First-principles data

1. SiSn in P3m1: rSCAN calculated smallest direct gap 0.428 eV
2. wurtzite GaN in P6_3mc: PW91 calculated smallest direct gap 1.716 eV [observed: band gap 3.3 eV (298 K)]
3. GeO2 in I-4m2, biaxially strained by +1% in the (100) plane: PBE calculated smallest direct gap 3.410 eV [observed: unstrained GeO2 (rutile, P42/mnm): band gap 4.6 eV]
4. ZnTe in P63mc: PBEsol calculated smallest direct gap 1.256 eV [observed: ZnTe (F-43m): band gap 2.39 eV (2 K)]